First-principles data

MgGaON (Pca2_1), at 600 kelvin by r2SCAN → κL along a 24 W/m-K, phonon thermal conductivity along b 18 W/m-K, lattice thermal conductivity along [001] 29 W/m-K
strontium indate (SrIn2O4) (Fd-3m), at 600 kelvin by r2SCAN → κL 4.7 W/m-K, κ_lat without phonon-isotope scattering 4.7 W/m-K, lattice thermal conductivity including grain-boundary scattering (100 nm grains) 3.3 W/m-K, lattice thermal diffusivity 1.8 mm²/s, isochoric heat capacity Cv 2.59 MJ/(m³ K), heat-capacity-weighted anharmonic linewidth (% of frequency) 4.8
LaCuO2 (P63/mmc), at 300 K by r2SCAN → κL along a 13 W/m-K, phonon thermal conductivity along b 13 W/m-K, lattice thermal conductivity along [001] 16 W/m-K
monoclinic lanthanum cobalt manganite, at 300 kelvin by r2SCAN+U → κL 4.5 W/m-K, κ_lat without phonon-isotope scattering 4.5 W/m-K, lattice thermal conductivity including grain-boundary scattering (100 nm grains) 3.1 W/m-K, lattice thermal diffusivity 1.6 mm²/s, isochoric heat capacity Cv 2.82 MJ/(m³ K), heat-capacity-weighted anharmonic linewidth (% of frequency) 2.3
LaCu3S3 (P-31m), at 300 kelvin by r2SCAN → κL 1.5 W/m-K, κ_lat without phonon-isotope scattering 1.5 W/m-K, lattice thermal conductivity including grain-boundary scattering (100 nm grains) 1.2 W/m-K, lattice thermal diffusivity 0.75 mm²/s, isochoric heat capacity Cv 2.06 MJ/(m³ K), heat-capacity-weighted anharmonic linewidth (% of frequency) 4.7
Mg30NiVO32 (P4/mmm), at 600 kelvin by r2SCAN+U → κL along a 17 W/m-K, phonon thermal conductivity along b 17 W/m-K, lattice thermal conductivity along [001] 17 W/m-K
SnGeSe2 (Pmn2_1), at 300 kelvin by r2SCAN+rVV10 → κL along a 4.3 W/m-K, phonon thermal conductivity along b 0.79 W/m-K, lattice thermal conductivity along [001] 1.9 W/m-K
lithium strontium orthosilicate (Li2SrSiO4) (P3_121), at 300 kelvin by r2SCAN → κL along a 3.9 W/m-K, phonon thermal conductivity along b 3.9 W/m-K, lattice thermal conductivity along [001] 3.9 W/m-K
Ba5Ti2N6 (P-1), at 300 kelvin by r2SCAN → κL along a 1.2 W/m-K, phonon thermal conductivity along b 1.4 W/m-K, lattice thermal conductivity along [001] 1.4 W/m-K
LaCuSe2 (P2/m), at 300 kelvin by r2SCAN+rVV10 → κL 2.0 W/m-K, κ_lat without phonon-isotope scattering 2.0 W/m-K, lattice thermal conductivity including grain-boundary scattering (100 nm grains) 1.3 W/m-K, lattice thermal diffusivity 1.2 mm²/s, isochoric heat capacity Cv 1.58 MJ/(m³ K), heat-capacity-weighted anharmonic linewidth (% of frequency) 3.8
Ag3NbSe2S2 (Cmm2), at 300 kelvin by r2SCAN+rVV10 → κL along a 1.6 W/m-K, phonon thermal conductivity along b 1.8 W/m-K, lattice thermal conductivity along [001] 1.7 W/m-K
CaGeF (R-3m), at 300 kelvin by r2SCAN → κL 4.0 W/m-K, κ_lat without phonon-isotope scattering 4.1 W/m-K, lattice thermal conductivity including grain-boundary scattering (100 nm grains) 2.9 W/m-K, lattice thermal diffusivity 1.9 mm²/s, isochoric heat capacity Cv 2.08 MJ/(m³ K), heat-capacity-weighted anharmonic linewidth (% of frequency) 3.1
Ba2AlH7 (C2/c), at 300 kelvin by r2SCAN → κL 4.2 W/m-K, κ_lat without phonon-isotope scattering 4.2 W/m-K, lattice thermal conductivity including grain-boundary scattering (100 nm grains) 2.6 W/m-K, lattice thermal diffusivity 3.0 mm²/s, isochoric heat capacity Cv 1.41 MJ/(m³ K), heat-capacity-weighted anharmonic linewidth (% of frequency) 2.1
iron tellurate (Fe2TeO6) (P4_2/mnm), at 300 kelvin by r2SCAN+U → κL 19 W/m-K, κ_lat without phonon-isotope scattering 19 W/m-K, lattice thermal conductivity including grain-boundary scattering (100 nm grains) 10 W/m-K, lattice thermal diffusivity 6.6 mm²/s, isochoric heat capacity Cv 2.83 MJ/(m³ K), heat-capacity-weighted anharmonic linewidth (% of frequency) 1.3
6H-A Ba3NiSb2O9, at 600 kelvin by r2SCAN+U → κL 1.4 W/m-K, κ_lat without phonon-isotope scattering 1.4 W/m-K, lattice thermal conductivity including grain-boundary scattering (100 nm grains) 1.3 W/m-K, lattice thermal diffusivity 0.50 mm²/s, isochoric heat capacity Cv 2.73 MJ/(m³ K), heat-capacity-weighted anharmonic linewidth (% of frequency) 7.1
Ga2TeSeS (Cc), at 300 K by r2SCAN+rVV10 → κL 2.6 W/m-K, κ_lat without phonon-isotope scattering 2.7 W/m-K, lattice thermal conductivity including grain-boundary scattering (100 nm grains) 1.6 W/m-K, lattice thermal diffusivity 1.8 mm²/s, isochoric heat capacity Cv 1.46 MJ/(m³ K), heat-capacity-weighted anharmonic linewidth (% of frequency) 1.6
SnIrS (P2_1/c), at 300 kelvin by r2SCAN → κL along a 9.4 W/m-K, phonon thermal conductivity along b 11 W/m-K, lattice thermal conductivity along [001] 10 W/m-K
GaMoO3 (C2/c), at 300 kelvin by r2SCAN+U → κL along a 15 W/m-K, phonon thermal conductivity along b 12 W/m-K, lattice thermal conductivity along [001] 17 W/m-K
SrBiO2Cl (Cmcm), at 300 kelvin by r2SCAN → κL along a 3.1 W/m-K, phonon thermal conductivity along b 0.98 W/m-K, lattice thermal conductivity along [001] 5.0 W/m-K
FeVSe2 (P-4m2), at 300 K by r2SCAN+rVV10 (remark: metallic, and in good metals electrons carry most of the heat; the lattice part leaves out scattering by electrons, so may be too high) → κL 9.7 W/m-K, κ_lat without phonon-isotope scattering 9.9 W/m-K, lattice thermal conductivity including grain-boundary scattering (100 nm grains) 5.9 W/m-K, lattice thermal diffusivity 5.2 mm²/s, isochoric heat capacity Cv 1.86 MJ/(m³ K), heat-capacity-weighted anharmonic linewidth (% of frequency) 1.2
A-type Eu2O3 (P-3m1), at 300 K by r2SCAN → κL along a 6.7 W/m-K, phonon thermal conductivity along b 6.7 W/m-K, lattice thermal conductivity along [001] 6.4 W/m-K [observed: Eu2O3 (Ia-3): thermal conductivity 2.2 W/(m K) (298 K)]
copper zinc tin sulfide (Cu2ZnSnS4) (P-42c), at 300 kelvin by r2SCAN → κL 9.3 W/m-K, κ_lat without phonon-isotope scattering 9.4 W/m-K, lattice thermal conductivity including grain-boundary scattering (100 nm grains) 3.7 W/m-K, lattice thermal diffusivity 4.9 mm²/s, isochoric heat capacity Cv 1.91 MJ/(m³ K), heat-capacity-weighted anharmonic linewidth (% of frequency) 2.0 [observed: Cu2ZnSnS4 (I-4): thermal conductivity 5.1 W/(m K) (single crystal, 295 K, 3-omega method)]
Y6PtO12 (R-3), at 300 kelvin by r2SCAN → κL 4.1 W/m-K, κ_lat without phonon-isotope scattering 4.2 W/m-K, lattice thermal conductivity including grain-boundary scattering (100 nm grains) 3.0 W/m-K, lattice thermal diffusivity 1.7 mm²/s, isochoric heat capacity Cv 2.46 MJ/(m³ K), heat-capacity-weighted anharmonic linewidth (% of frequency) 2.5
SrCa3Te4 (Cmmm), at 600 kelvin by r2SCAN+rVV10 → κL along a 3.5 W/m-K, phonon thermal conductivity along b 3.2 W/m-K, lattice thermal conductivity along [001] 3.8 W/m-K
Ba2BiFeS5 (Pnma), at 300 kelvin by r2SCAN+rVV10 → κL along a 1.4 W/m-K, phonon thermal conductivity along b 1.8 W/m-K, lattice thermal conductivity along [001] 1.2 W/m-K
Rb2Zr3OF12 (R-3m), at 600 kelvin by r2SCAN → κL along a 1.1 W/m-K, phonon thermal conductivity along b 1.1 W/m-K, lattice thermal conductivity along [001] 0.62 W/m-K
ZnCoO3 (C2/c), at 300 kelvin by r2SCAN+U → κL 11 W/m-K, κ_lat without phonon-isotope scattering 11 W/m-K, lattice thermal conductivity including grain-boundary scattering (100 nm grains) 5.4 W/m-K, lattice thermal diffusivity 3.6 mm²/s, isochoric heat capacity Cv 3.01 MJ/(m³ K), heat-capacity-weighted anharmonic linewidth (% of frequency) 1.3
InGeAsS (P3m1), at 600 kelvin by r2SCAN+rVV10 → κL 6.5 W/m-K, κ_lat without phonon-isotope scattering 6.6 W/m-K, lattice thermal conductivity including grain-boundary scattering (100 nm grains) 4.4 W/m-K, lattice thermal diffusivity 4.0 mm²/s, isochoric heat capacity Cv 1.61 MJ/(m³ K), heat-capacity-weighted anharmonic linewidth (% of frequency) 1.5
Ba6PtS5 (C2/m), at 300 K by r2SCAN+rVV10 → κL 3.4 W/m-K, κ_lat without phonon-isotope scattering 3.5 W/m-K, lattice thermal conductivity including grain-boundary scattering (100 nm grains) 1.9 W/m-K, lattice thermal diffusivity 2.8 mm²/s, isochoric heat capacity Cv 1.23 MJ/(m³ K), heat-capacity-weighted anharmonic linewidth (% of frequency) 1.9
zinc hexafluoroarsenate (Zn(AsF6)2) (P-1), at 300 kelvin by r2SCAN+rVV10 → κL 1.4 W/m-K, κ_lat without phonon-isotope scattering 1.4 W/m-K, lattice thermal conductivity including grain-boundary scattering (100 nm grains) 1.3 W/m-K, lattice thermal diffusivity 0.52 mm²/s, isochoric heat capacity Cv 2.74 MJ/(m³ K), heat-capacity-weighted anharmonic linewidth (% of frequency) 3.4
Ba3CaMo2O9 (C2), at 600 kelvin by r2SCAN+U → κL along a 1.5 W/m-K, phonon thermal conductivity along b 1.7 W/m-K, lattice thermal conductivity along [001] 1.4 W/m-K
hafnium(IV) nitride (Hf3N4) (C2/m), at 600 kelvin by r2SCAN → κL 6.0 W/m-K, κ_lat without phonon-isotope scattering 6.1 W/m-K, lattice thermal conductivity including grain-boundary scattering (100 nm grains) 4.6 W/m-K, lattice thermal diffusivity 2.1 mm²/s, isochoric heat capacity Cv 2.91 MJ/(m³ K), heat-capacity-weighted anharmonic linewidth (% of frequency) 3.4